DFT results

Task: estimate the optB88-vdW result for a freestanding sheet of TiS₂ (P-3m1) (1L).
Answer: ionization potential 5.86 eV

Q: What does BLYP give for a (11-20) slab of BiNbLi₂O₆ (R-3) (film thickness 7.8 Å)?
A: The ionization potential is 6.80 eV.

Q: What does HSE06@PBE give for a (010) slab of SnGeN₂ (Ima2) (film thickness 7.7 Å)?
A: The ionization potential is 5.05 eV.

Q: What does DFT (PBEsol) give for a film with its surfaces parallel to the (110) planes of GaP (thickness ~8 Å, Sb replacing the outermost P atoms)?
A: The ionization potential is 4.04 eV.

Q: What does DFT (r2SCAN) give for a (100) slab of CaLi₂SiO₄ (I-42m) (film thickness 7.6 Å)?
A: The ionization potential is 7.22 eV.

Q: What does DFT (PBEsol) give for a (11-20) slab of NbLiO₂ (P6₃/mmc) (film thickness 7.3 Å)?
A: The ionization potential is 3.13 eV.

Q: What does DFT (PBEsol) give for a (110) slab of Li₂SiO₃ (Cmc2₁) (film thickness 4.7 Å)?
A: The ionization potential is 5.66 eV.

Task: estimate the DFT (PBEsol) result for a (11-20) slab of HgCdS₂ (P3m1) (film thickness 8.3 Å).
Answer: ionization potential 5.89 eV

Task: estimate the LDA+U result for a freestanding sheet of GeCrTe₃ (R-3) (2 layers thick).
Answer: ionization potential 5.12 eV

Q: What does HSE06@PBE give for a (010) slab of orthorhombic InLiSe₂ (film thickness 4.2 Å)?
A: The ionization potential is 6.80 eV.

Q: What does LAK give for the (110) surface of LiH (Fm-3m) (18.3 Å film)?
A: The ionization potential is 4.69 eV.

Task: estimate the WC result for a sheet of Al6Te3Se2S (remark: doubtful).
Answer: ionization potential 5.10 eV

Task: estimate the DFT (PBEsol) result for a (010) slab of Ge₂Sc₂SeTe₄ (Cm) (film thickness 11.5 Å).
Answer: ionization potential 4.89 eV

Q: What does PBE0@PBE give for a freestanding sheet of AlCl₃ (C2/m) (1L)?
A: The ionization potential is 9.28 eV.

Q: What does DFT (PBE) give for a freestanding sheet of BiAsSeTe₂ (R3m) (2 layers thick) (remark: doubtful)?
A: The ionization potential is 4.82 eV.

Q: What does HSE06@PBE give for a freestanding sheet of InTe (P6₃/mmc) (2 layers thick)?
A: The ionization potential is 5.31 eV.

Task: estimate the DFT (PBE) result for a (100) slab of YTeF (P4/nmm) (film thickness 12.2 Å).
Answer: ionization potential 4.59 eV

Task: estimate the DFT (PBEsol) result for a (11-20) slab of In₂NAs (P3m1) (film thickness 7.7 Å).
Answer: ionization potential 4.93 eV

In experiments on GaTe (C2/m), the ionisation energy is 4.95 eV.
Q: What does MS2 give for a freestanding sheet of hexagonal GaTe (2 layers thick)?
A: The ionization potential is 5.08 eV.

In the lab, TiO2 (P42/mnm) shows an ionisation energy of 7.36 eV (single crystal, (001) face, photoelectron spectroscopy).
Task: estimate the DFT (r2SCAN) result for a (001) slab of TiO₂ (Pnma) (film thickness 9.0 Å).
Answer: ionization potential 6.92 eV

Task: estimate the DFT (PBEsol) result for a film with its surfaces parallel to the (110) planes of ZnMgO₂ (≈8-Å-thick layer, film plane {100} in the underlying cubic frame).
Answer: ionization potential 4.57 eV

Task: estimate the PW91 result for neutral S on the Se site in a sheet of Ga₂SeS (supercell of 36 atoms) (remark: doubtful).
Answer: ionization potential 5.91 eV

As measured, PbTe (Fm-3m) has an ionisation energy of 5 eV (photoemission threshold).
Task: estimate the DFT (PBE) result for a (110) slab of altaite (PbTe) (film thickness 4.6 Å).
Answer: ionization potential 4.76 eV

Task: estimate the DFT (r2SCAN) result for a freestanding sheet of CrSiTe₃ (R-3) (1L).
Answer: ionization potential 5.09 eV